With r2SCAN0, we obtain for Cs$_{2}$MgGe$_{3}$Se$_{8}$ (space group P2$_{1}$2$_{1}$2$_{1}$) a heat of formation of -0.91 eV per atom. With BEEF-vdW, we obtain for NdFeO$_{3}$ (space group Pnma) a heat of formation of -2.41 eV per atom. Measurements on NdFeO3 (Pnma) find a formation enthalpy of -1360 kJ/mol (compiled experimental thermochemistry). With DD-r2SCANH with spin-orbit coupling, we obtain for Cu$_{2}$ZnGeSe$_{4}$ (space group I$\bar{4}$) (r2SCAN-optimized structure) a theoretical band gap E$_{g}$ of 0.77 eV. Measurements on Cu2ZnGeSe4 (I-4) find a band gap of 1.38 eV (powder, diffuse reflectance). With rVV10, we obtain for rock-salt YbP an a of 5.641 Å. When it is measured, a = 5.551 Å (diffraction).